Calculated properties

| Formula | Symmetry | System | Functional | Remark | Result | expt. |
|---|---|---|---|---|---|---|
| AlCu$_{2}$Ni$_{3}$ | C2/m, no. 12 | - | LDA | doubtful: it includes the strain energy of another functional's geometry | E$_{form}$ -0.26 eV atom⁻¹ | - |
| C4H10Te | P1 | - | LDA | doubtful: it includes the strain energy of another functional's geometry | E$_{form}$ -0.20 eV atom⁻¹ | - |
| CmCl$_{3}$ | P6$_{3}$/m, no. 176 | [11$\bar{2}$0]–[1$\bar{1}$00] shear strain: +3.6% | PBEsol | - | lowest zone-center optical phonon frequency (negative if imaginary) 65.05 cm^-1 | - |
| HgAu$_{2}$SiS$_{2}$Se$_{2}$ | Fmm2, no. 42 | - | HSE06 | - | conduction-band effective mass 0.09 mₑ | - |
| ZnFeMnMo | F$\bar{4}$3m, no. 216 | biaxial ε$_{∥}$ = -1.5%, (001) plane | PBEsol | - | magnetization M 0.22 Bohr magnetons per atom | - |
| molybdenum monocarbide | P$\bar{6}$m2, no. 187 | using the VC cell parameters | HSE06 | - | calculated band gap 0.00 eV | unstrained MoC (phase not stated): band gap = 0 eV (a metal, no gap) |
| GaFe$_{6}$Ta | P4/mmm, no. 123 | uniaxial [001] strain of +3%, laterally clamped | PBEsol | - | nearest-neighbor distance averaged over all atoms 2.510 Å; shortest center-to-vertex distance in the Ta coordination polyhedron 2.510 Å; longest Ta–neighbour distance in the first coordination sphere 2.703 Å | - |
| silver arsenate | R3c, no. 161 | -0.5% axial strain in the [11$\bar{2}$0] direction | HSE06 | - | V/N 14.8 Å3/atom | unstrained Ag3AsO4 (P-43n): volume = 14.31 Å³/atom (diffraction) |
| 3R-Nb$_{2}$CS$_{2}$ | - | - | rev-vdW-DF2 | - | V/N 15.8 Å3/atom | volume = 15.76 Å³/atom (diffraction) |
| tellurobismuthite (bismuth telluride) | - | +2.4% axial strain in the [0001] direction | HSE06+D3 | - | calculated lowest direct band-gap energy E$_{dir}$ 0.993 eV; hole conductivity effective mass (directional harmonic mean) 0.263 mₑ; total energy per atom referenced to zero strain 1.422 meV per atom; stress along the uniaxial loading direction (positive for tension) 0.488 GPa | unstrained Bi2Te3 (R-3m): smallest direct gap = 0.18 eV, hole mass = 0.2 m_e (300 K) |
| Fe7Co2Al3 | Cm | - | r²SCAN | doubtful: it includes the strain energy of another functional's geometry | E − E(Immm order, 67% unlike pairs) -33.73 meV per atom | - |
| Ni3Co | P63/mmc | - | PBEsol | - | density 9.386 g/cm³; nearest-neighbor distance averaged over all atoms 2.441 Å; unit-cell parameter a 4.898 Å; unit-cell parameter c 4.003 Å; avg. NN distance at the Co site (12 neighbors) 2.448 Å | - |
| PdPu | Pnma, no. 62 | - | PBEsol | - | bulk elastic modulus 88 GPa | - |
| CuSc$_{6}$TeSe | P$\bar{6}$, no. 174 | - | HISS+SOC | - | calculated band gap 0.00 eV | - |
| CsCl-type ruthenium aluminide | - | - | r²SCAN | - | density of electronic states g(E) within roughly 0.2 eV on either side of the Fermi level 0.750 states/eV per atom; ⟨v$_{F}$⟩ 5.863 10⁵ m/s | - |
| CrCo2Ge | P4/mmm | at 6 GPa | PBEsol+DMFT | - | calculated band gap 0.00 eV | - |